crystal  symmetry  theory  atomic volume [Å³ per atom]  experimental value
zinc-blende CdSe  F-43m  Stillinger-Weber (force field)  27.7  CdSe (P63mc): volume = 28.05 Å³/atom (diffraction)
Sn2GeSi3N8  Pm  DFT (PBE)  12.8  -
α-Ga2O3  R-3c  DFT (PBEsol)  9.7  Ga2O3 (C2/m): volume = 10.44 Å³/atom (273 K, diffraction)
MgSn₃O₄  Amm2  PBEsol+D3  16.9  -